DFT results

hexagonal Pd6SiGe2 in #174 / DFT (PBEsol) / near-Fermi-level density of states (DOS, window half-width ≈ 0.4 eV): 0.226 states/eV per atom / Hill-averaged shear modulus G_H: 44.82 GPa / Young's modulus E in the Hill approximation: 124.1 GPa / highest Gamma-point phonon wavenumber of the calculated cell: 324.6 cm^-1 / ΔH_mix relative to Pd2Si (P-62m) and Pd2Ge (P-62m): 6.002 meV atom⁻¹
cubic Mo6CoIr in #200 / DFT (PBE) / cell volume per atom: 15 A^3/atom
1T-TiS2 in #164 / r²SCAN+D3(BJ) / a-axis lattice constant: 3.403 Å / unit-cell edge length c: 5.697 Å; vs measured: a = 3.408, c = 5.699 Å (hexagonal layered, powder)
alpha-Sn(111) surface in #227, film thickness: 7.5 Å, termination: H / DFT (PBEsol) / electron affinity (EA): 4.3 eV
Ga4SeS3 in Cm, sheet, 1 layer / r²SCAN+rVV10 / electron band mass: 0.24 m_0
B20-type MnGe(001) surface, 7.1 Å thick / DFT-LDA / workfunction: 4.6 eV
orthorhombic ordered In0.75Ga0.25P in #38, Sn_In defect (site 1 of 2), 16.7% Sn doping / DFT (PBEsol) / a-axis lattice constant: 4.084 Å / lattice parameter b: 8.255 Å / unit-cell edge length c: 11.56 Å / average of the 4 shortest interatomic distances from the doping site: 2.560 Å / change in average atomic volume: 1.412 %
orthorhombic SnGe4Si in #44 / DFT (PBEsol) / a-axis lattice constant: 4.088 Å / lattice parameter b: 4.104 Å / unit-cell edge length c: 17.33 Å / ρ: 4.994 g/cm3 / average distance from each atom to its closest neighbor: 2.480 Å / shortest distance between non-H atoms: 2.443 Å
trigonal ordered PtS0.75Se1.25 in #156, I_S defect (site 1 of 3), 1-in-9 replacement / r²SCAN+D3(BJ) / ΔE_sub: 1.0 eV
rhombohedral ordered GaTe0.5Se0.5 in #160, freestanding sheet, 1 monolayer / HSE06@PBE (remark: doubtful) / electron affinity (EA): 3.5 eV
ordered AlSe0.5S0.5, neutral V_Se defect in a sheet, relative to the pure elements, supercell of 36 atoms / SevenNet-0 (machine-learned potential) / E_f: 2.1 eV
rhombohedral ordered ZnSe0.4Te0.6 in #160 / PET-MAD-S 1.6 (machine-learned potential) / compression modulus: 51 GPa
monoclinic TiIrSi2(001) surface in #11, 12.0 Å thick / r2SCAN meta-GGA / average distance from each atom to its closest neighbor: 2.413 Å / film thickness measured between the outermost atomic centers: 11.32 Å / smallest interatomic separation: 2.365 Å
orthorhombic MgCdHg3S5 in #44 / HSE06 hybrid DFT / theoretical width of the largest electronic gap close to E_F: 1.347 eV / theoretical energy of the lowest unoccupied state relative to the highest occupied state: 1.347 eV
Hf2ZrSeS5, freestanding sheet / PET-MAD-S 1.6 (machine-learned potential) (remark: doubtful: the cell and its end members may not have kept one structure) / mixing energy relative to isostructural Hf3SeS5 and Zr3SeS5 sheets: -0.704 meV atom⁻¹
2H-SnS2, Sb_Sn defect, -1.2% biaxial strain in the (0001) plane, 1/9 doping / DFT-LDA (remark: doubtful) / net spin magnetic moment per cell: 0.000 μ_B / maximum site-projected spin moment: 0.000 μ_B
C14 ScMn2 in #194 / DFT (PBEsol) / cell volume per atom: 13 A^3/atom
monoclinic Li3Al2GaO6 in #12 / DFT (PBEsol) / average high-frequency dielectric constant: 3.317 / long-wavelength refractive index n_∞ averaged over polarisation directions: 1.821
NiAs-type NiTe(10-10) surface, 6.9 Å thick / DFT (PBEsol) / surface formation energy: 0.6 J m⁻²
trigonal Sc2TiRu3 in #164 / r2SCAN meta-GGA (remark: doubtful) / near-Fermi-level density of states (DOS, window half-width ≈ 0.4 eV): 0.589 states/eV per atom
rhombohedral Sc2O3(0001) surface in #167, 9.6 Å thick / revPBE (remark: doubtful: it includes the strain energy of another functional's geometry) / surface formation energy: 1.1 J m⁻²
FeCo3, (001)-oriented slab, parent-cubic {111} orientation, with a thickness of about 8 Å / vdW-DF-cx / net spin moment: 1.9 Bohr magnetons per atom
InNbO4 in P2/c, (001) surface, 5.1 Å film / r2SCAN meta-GGA / average distance from each atom to its closest neighbor: 1.907 Å / film thickness measured between the outermost atomic centers: 4.258 Å / smallest interatomic separation: 1.804 Å
MgCd4Te5 in Imm2, (100) surface, 7.0 Å film / DFT (PBE) / average distance from each atom to its closest neighbor: 2.808 Å / film thickness measured between the outermost atomic centers: 5.064 Å / smallest interatomic separation: 2.761 Å
In2GaAlO6 in P-6m2, neutral Ga-on-In antisite, 30-atom cell, from the pure elements / RPBE (remark: doubtful: it includes the strain energy of another functional's geometry) / E_f: -1.0 eV
rhombohedral Mg2TiGeO6 in #146 / rigid-ion Morse (force field) / cell volume per atom: 10 A^3/atom
rhombohedral PbCdTe2 in #166 / DFT (PBE) / formation energy: -0.4 eV per atom
zinc-blende InN(110) surface, 8.9 Å thick / r2SCAN meta-GGA / theoretical bandgap energy: 0.6 eV; vs measured: bulk InN (zincblende, F-43m): band gap = 0.61 eV (direct)
LaYAl2O6 in R32 / HSE06@PBE / theoretical bandgap energy: 6.7 eV
tetragonal Li4NH(110) surface in #88, 8.5 Å thick / r2SCAN meta-GGA / electron affinity (EA): 1.3 eV
Y2O3 in Pccn, (010) surface, 6.1 Å film / DFT (PBE) (remark: doubtful: it includes the strain energy of another functional's geometry) / surface formation energy: 0.9 J m⁻²; vs measured: Y2O3 (cubic, Ia-3): mean surface energy = 1.66 J/m² (surface enthalpy)
HfPtSe2Te2, neutral Te_Se defect (next to 1 Hf and 2 Pt) in a sheet, relative to the pure elements, supercell of 36 atoms / DFT (PBEsol) / E_f: 0.2 eV